Simulation summary

Compound; Space group; System; Functional; Remark; Result; measured
bct In(110) grown on tetragonal ZnP2(001); -; -; r2SCAN+rVV10; -; "shortest distance across 2.65 Å; interface dipole -0.0518 eV"; -
Hf2TaN; R-3m; partner: Mg(0001), face: (0 0 1); r²SCAN; -; "work of adhesion to Mg(0001) by r2SCAN 2.82 J/m²; wetting ratio with Mg(0001) by r2SCAN 2.31"; -
tetragonal PbClF(001)/cubic SrZrO3(100) heterointerface; -; -; r2SCAN+rVV10 with HSE06 band edges; -; "valence offset (film less substrate) -0.880 eV; conduction offset (film less substrate) -1.44 eV"; -
F-43m GaP(110) on P21/c Ba2TiO4(10-1); -; -; r2SCAN+rVV10; -; "work of separation 0.968 J/m²; shortest distance across 1.89 Å; interface dipole 1.93 eV"; -
scandium aluminate; P6_3/mmc; -; r²SCAN; -; "density 3.85 g/cm³; energy above competing phases 24 meV/atom; cohesive energy 6.79 eV/atom"; ScAlO3 (perovskite, Pnma): density 4.28 g/cm³
4H-CdBr2(0001) [4H polytype] grown on hexagonal TlInS2(0001); -; -; r2SCAN+rVV10; -; "work of separation 0.173 J/m²; shortest distance across 3.79 Å; interface dipole -0.176 eV"; -
tetragonal Pd4Se(001) grown on cubic BeS(100); -; -; r2SCAN+rVV10; -; "shortest distance across 2.27 Å; interface dipole -0.442 eV"; -
monolayer PtSe2 supported on NbN(100); -; -; r2SCAN+rVV10 with HSE06 band edges; this method failed a lab check: a barrier's change between two contacts, against spectra; "electron barrier 0.629 eV; hole barrier 1.11 eV"; -
Fd-3m MgAl2O4(110) on Cmc21 BaMgF4(010); -; -; r2SCAN+rVV10; -; "work of separation 0.999 J/m²; shortest distance across 1.82 Å; interface dipole 0.838 eV"; -
Pm-3m PrCd(100) on Fm-3m SrO(100); -; -; r2SCAN+rVV10; this method failed a lab check: work of separation; work of separation 0.816 J/m²; -
a-MgTiO3 gate dielectric on 4H-SiC; -; -; r2SCAN with hybrid band edges; a learned potential made the glass; hole barrier 2.60 eV; -
RbBeNbO4; P31c; -; G0W0 with spin-orbit coupling; -; computed band gap 6.91 eV; -
trigonal MgBr2(0001)/cubic ThO2(111) heterointerface, coincidence cell 2; -; -; r2SCAN+rVV10 with HSE06 band edges; -; "valence offset (film less substrate) -1.21 eV; conduction offset (film less substrate) -1.78 eV"; -
cubic LuMg(100) grown on cubic NaCl(100); -; -; r2SCAN+rVV10; -; "shortest distance across 2.84 Å; interface dipole 1.54 eV"; -
tetragonal PbF4(001) with a hexagonal C(0001) overlayer; -; -; r2SCAN+rVV10 with HSE06 band edges; this method failed a lab check: a barrier's change between two metals on one substrate; "electron barrier 0.0237 eV; hole barrier 3.73 eV"; -
B1 LiF(100)/orthorhombic Bi2TeO6(010) heterointerface; -; -; r2SCAN+rVV10 with HSE06 band edges; -; "valence offset (film less substrate) -1.94 eV; conduction offset (film less substrate) 6.94 eV"; -
cubic CaS(100) with an antifluorite Ir2P(100) overlayer; -; -; r2SCAN+rVV10 with HSE06 band edges; this method failed a lab check: a barrier's change between two metals on one substrate; "electron barrier 0.958 eV; hole barrier 2.44 eV"; -
B1 NdS(100) grown on NaCl-type ThP(100); -; -; r2SCAN+rVV10; -; "work of separation 2.03 J/m²; shortest distance across 2.88 Å; contact potential -0.518 eV"; -
InGaAs (In fraction 0.625)/In0.25Al0.75As0.5625Sb0.4375 heterojunction, coherently strained to (001)-oriented InP; -; -; HSE06 + spin-orbit coupling; -; "electron barrier from the first layer into the second 1.04 eV; hole barrier from the first layer into the second -0.0922 eV; computed first layer's gap 0.536 eV; computed second layer's gap 1.49 eV"; -
cubic LiCl(100)/monoclinic Al2O3(100) heterointerface; -; -; r2SCAN+rVV10 with HSE06 band edges; -; "valence offset (film less substrate) 0.00884 eV; conduction offset (film less substrate) 1.26 eV"; -
body-centered cubic Nb(100) grown on cubic SrO(100); -; -; r2SCAN+rVV10; -; "shortest distance across 2.23 Å; interface dipole 3.10 eV"; -
B1 LiH(100)/cubic GaN(100) heterointerface; -; -; r2SCAN+rVV10 with HSE06 band edges; -; "valence offset (film less substrate) -1.41 eV; conduction offset (film less substrate) -0.455 eV"; -
P4/nmm PbBrF(001) on Fd-3m ZnGa2O4(100); -; -; r2SCAN+rVV10 with HSE06 band edges; -; "valence offset (film less substrate) 1.22 eV; conduction offset (film less substrate) 0.0615 eV"; -
ZnCdSe (Zn fraction 0.6875)/Zn0.8125Cd0.125Mg0.0625Se heterojunction, coherently strained to (001)-oriented Zn0.75Cd0.25Se; -; -; HSE06 + spin-orbit coupling; -; "electron barrier from the first layer into the second 0.199 eV; hole barrier from the first layer into the second 0.0503 eV; computed first layer's gap 1.91 eV; computed second layer's gap 2.16 eV"; -
cubic antiperovskite Sr3BiN(110) with a tetragonal Nb3Si(110) overlayer, coincidence cell 2; -; -; r2SCAN+rVV10 with HSE06 band edges; this method failed a lab check: a barrier's change between two metals on one substrate; electron barrier -0.344 eV; -
a-Si0.8Sc0.2O1.16N0.5 gate dielectric on 4H-SiC; -; -; r2SCAN with hybrid band edges; "a learned potential made the glass; this method failed a lab check: barrier for electrons"; electron barrier 2.20 eV; -
InAs(110)/Eu interface; -; -; r²SCAN; -; interface energy -3.37 J/m²; -
B1 LiF(100)/orthorhombic Rb2Se3(010) heterointerface; -; -; r2SCAN+rVV10 with HSE06 band edges; -; "valence offset (film less substrate) -5.07 eV; conduction offset (film less substrate) 5.24 eV"; -
tetragonal CuGaSe2(110) grown on tetragonal InGaP2(100) [zincblende (110)]; -; -; r2SCAN+rVV10; -; "work of separation 1.46 J/m²; shortest distance across 2.22 Å; interface dipole -0.0493 eV"; -
MgBe2N2; P-3m1; -; r2SCAN+rVV10; -; volume 7.5 Å³/atom; volume 7.70 Å³/atom (diffraction)
CdIn5Sn2O12; R3; -; r²SCAN; -; "shear modulus 61 GPa; Young's modulus 163 GPa"; -
hexagonal GaN(10-10) with a C49 ZrSi2(010) overlayer; -; -; r2SCAN+rVV10 with HSE06 band edges; this method failed a lab check: a barrier's change between two metals on one substrate; "electron barrier 0.482 eV; hole barrier 2.72 eV"; -